- Bi1 C2 V1 in R3m: PET-OMat-S+D3(BJ) (machine-learned potential) formation enthalpy 0.96 eV/atom
- C1 Ge2 Si3 in Cm, (010) plane strained biaxially by -1%: DFT (PBEsol) D(E) averaged from about 0.4 eV below to about 0.4 eV above E$_F$ 0.148 states/eV per atom, strain energy 2.155 meV per atom, half-trace of the in-plane stress tensor (compression negative) -1.922 GPa
- ordered WSe$_{0.25}$S$_{1.75}$ in Cm, (100) plane strained biaxially by -1%: PBE+D3(BJ) computed minimum vertical band gap 1.377 eV
- Ir3 O8 Ru1 in R$\bar{3}$: MACE-MPA-0 (machine-learned potential) formation enthalpy -0.90 eV/atom
- θ-Al$_2$O$_3$ in C2/m, uniaxial [010] strain of +0.5%: DFT (PBEsol) computed minimum vertical band gap 4.561 eV [experimental value: unstrained Al2O3 (sapphire, R-3c): band gap = 9.0 eV]
- Ba3 O9 Sn1 Ti2 in Cmmm: LDA+U (remark: doubtful) effective mass of electrons 1.40 m₀
- rock-salt KCl: WC computed minimum vertical band gap 5.123 eV [experimental value: optical gap = 7.8 eV (lowest absorption peak)]
- ordered Zr$_{0.5}$Hf$_{0.5}$O$_2$ in Pmmn, at the lattice parameters of ZrTiO$_4$: DFT (LDA) computed energy band gap 4.13 eV
- ordered AlP$_{0.625}$As$_{0.375}$ in Pm, at the lattice parameters of Ga$_8$P$_5$As$_3$: DFT (PBEsol) (remark: doubtful) effective mass of electrons 0.32 m₀
- Sb2 Se1 Te2, two-dimensional (2D) nanosheet: SCAN (remark: doubtful) E$_{vac}$ − E$_{CBM}$ 4.80 eV
- Ba3 Mn1 O8 V1 in R3m, at the lattice parameters of Sr$_3$VMnO$_8$: LDA+U maximum local spin moment 1.759 μ_B
- Lu1 O4 Ta1 in Cmmm: DFT (LDA) (remark: doubtful) effective mass of electrons 0.86 m₀
- Mo2 Nb2 S7 Se1 in P3m1: PET-OMat-S (machine-learned potential) (remark: doubtful: it includes the strain energy of another functional's geometry) formation enthalpy -0.88 eV/atom
- fluorite-type SrCl$_2$, (001) plane strained biaxially by -2%: r2SCAN+D3(BJ)-ATM computed minimum vertical band gap 5.883 eV [experimental value: unstrained SrCl2 (Fm-3m): band gap = 7.5 eV]
- Mg6SiO8 in P63mc: DFT (r2SCAN) computed energy band gap 1.02 eV
- Ca1 H1 Li1 O4 Sn1 in P2$_1$: PBE0@PBE computed energy band gap 5.12 eV